Calculated properties

PET-OMAD-S+D3(BJ) (machine-learned potential) predicts that monoclinic Al3 In2 N8 Sc3 (No. 8) (Cm order with 67% unlike pairs) has a θD from elastic constants of 655.0 K.
PBEsol gives rhombohedral Ba2 La1 O6 Ta1 (No. 148) (remark: doubtful: it includes the strain energy of another functional's geometry) a formation energy of -3.16 eV per atom.
PW91 predicts that zinc-blende GaAs (F-43m) has a mean atomic volume of 23.7 Å³ per atom. As measured, it has a volume of 22.59 Å³/atom (diffraction).
PBEsol predicts that Ti12In2TlSn (P-6m2) has a mean atomic volume of 17.5 Å³ per atom.
PBE predicts that CrVO4-type ferric phosphate has a mean atomic volume of 11.3 Å³ per atom. Experiment gives FePO4 (P3121) a volume of 13.94 Å³/atom (diffraction).
AM05 predicts that RuRh (C2) (at 8 GPa) has a mean atomic volume of 12.9 Å³ per atom.
LAK gives LaLuSc2O6 (P4/mmm) a calculated lowest direct band-gap energy E_dir of 3.248 eV.
PBE+D3(BJ) predicts that trigonal Au2 Li1 (No. 164) has a N(E) within ~0.2 eV of EF of 0.248 states/eV per atom and an average Fermi velocity of 11.97 10⁵ m/s.